DFT results

## LiPt$_{7}$ in Fm$\bar{3}$m, #225
DFT-r2SCAN results
average volume per atom: 15 Å³ per atom
observed: volume 14.41 Å³/atom (diffraction)

## Ba$_{2}$DySbO$_{6}$ in Fm$\bar{3}$m, #225
DFT-r2SCAN results
average volume per atom: 15 Å³ per atom
observed: volume 14.98 Å³/atom (diffraction)

## HfMn$_{3}$ in P3m1, #156
DFT-PBEsol results
average volume per atom: 13 Å³ per atom

## ThRh$_{2}$In$_{2}$ in P4/nmm, #129
DFT-r2SCAN results
average volume per atom: 21 Å³ per atom

## Sr$_{3}$Ga$_{2}$As$_{4}$ in C2/c, #15
DFT-r2SCAN results
average volume per atom: 27 Å³ per atom

## Ga$_{3}$AlN$_{4}$ in Cm, #8
r2SCANh results
average volume per atom: 11 Å³ per atom

## InAl3As4 in P-43m
DFT-r2SCAN results
average volume per atom: 24 Å³ per atom

## CaFe$_{2}$Si$_{2}$ in I4/mmm, #139
DFT-r2SCAN results
average volume per atom: 16 Å³ per atom

## Er$_{2}$NiCu in Amm2, #38
DFT-r2SCAN results
average volume per atom: 20 Å³ per atom

## Rh$_{3}$InSnSe$_{2}$ in R$\bar{3}$m, #166
r2SCAN+rVV10 results
average volume per atom: 19 Å³ per atom

## CaAg$_{2}$Ga in Pnma, #62
DFT-r2SCAN results
average volume per atom: 21 Å³ per atom

## SrLa9Sn2O18 in P-3
DFT-HSE06 results
average volume per atom: 17 Å³ per atom

## Cu$_{5}$Au$_{7}$ in P4/mmm, #123
DFT-r2SCAN results
average volume per atom: 15 Å³ per atom

## LiCN$_{5}$H$_{2}$ in P2$_{1}$/c, #14
r2SCAN+rVV10 results
average volume per atom: 9 Å³ per atom

## Hf$_{4}$TaC$_{5}$ in R$\bar{3}$m, #166
DFT-r2SCAN results
average volume per atom: 12 Å³ per atom

## K$_{2}$CaPbO$_{4}$ in P2/m, #10
r2SCAN+rVV10 results
average volume per atom: 16 Å³ per atom

## HfB$_{12}$ in Fm$\bar{3}$m, #225
DFT-r2SCAN results
average volume per atom: 8 Å³ per atom

## Ho2NiAl8 in P4/mmm
DFT-r2SCAN results
average volume per atom: 18 Å³ per atom

## InAlO3 in P63/mmc
HSEsol results
average volume per atom: 11 Å³ per atom

## LaRuSb$_{2}$ in P4/nmm, #129
r2SCAN+rVV10 results
average volume per atom: 25 Å³ per atom

## InSbTe4 in C2/m
r2SCAN+rVV10 results
average volume per atom: 31 Å³ per atom

## LaHf15N8 in Imm2
DFT-r2SCAN results
average volume per atom: 16 Å³ per atom

## Fe$_{2}$Al in P$\bar{3}$m1, #164
DFT-r2SCAN results
average volume per atom: 12 Å³ per atom

## Fe3C-type Pt$_{3}$Si
DFT-r2SCAN results
average volume per atom: 15 Å³ per atom